Simulation summary

* beryllium oxide [Pm3̄n, No. 223]: PET-OMat-S (machine-learned potential) (remark: without LO-TO splitting) ω_max(Γ) 1002 1/cm; vs expt.: BeO (bromellite, P63mc): highest zone-centre phonon 1097 cm⁻¹ (Raman)
* potassium telluride [Fm3̄m, No. 225]: DFT-r2SCAN (remark: without LO-TO splitting) ω_max(Γ) 113 1/cm
* rubidium tellurite [P321, No. 150], under biaxial strain of +0.75% in the (0001) plane: DFT-HSE06 (remark: without LO-TO splitting) ω_max(Γ) 787 1/cm
* scheelite-type calcium molybdate: PET-OMAD-S (machine-learned potential) (remark: without LO-TO splitting) ω_max(Γ) 863 1/cm; vs expt.: highest zone-centre phonon 877 cm⁻¹ (Raman spectroscopy)
* HgIn₂Se₂Te₂ [C2, No. 5]: DFT-PBEsol (remark: without LO-TO splitting) ω_max(Γ) 196 1/cm
* ordered InSb₀.₇₅P₀.₂₅ [Cm, No. 8], uniaxial ε_[001] = +2%, ε⊥ = 0: DFT-r2SCAN (remark: doubtful: differences from other cells or methods may come from unequal k-meshes, smearings or other settings; without LO-TO splitting) ω_max(Γ) 275 1/cm
* Ti2Ni [I4/mmm], -1.2% biaxial strain in the (001) plane: DFT-r2SCAN (remark: without LO-TO splitting) ω_max(Γ) 327 1/cm
* CdO₅SiSn [C2/c, No. 15], pressure: 4 GPa: MACE-MPA-0 (machine-learned potential) (remark: without LO-TO splitting) ω_max(Γ) 925 1/cm
* Au₂GeMgO₄ [I4̄, No. 82]: DFT-r2SCAN (remark: without LO-TO splitting) ω_max(Γ) 768 1/cm
* ZnCd3Te3Se [R3m]: DFT-PBEsol (remark: without LO-TO splitting) ω_max(Γ) 181 1/cm
* V3S5Se [P3m1], on the lattice of Mo3S5Se: rVV10 (remark: without LO-TO splitting) ω_max(Γ) 398 1/cm
* L12 CrNi₃: SevenNet-l3i5 (machine-learned potential) (remark: without LO-TO splitting) ω_max(Γ) 285 1/cm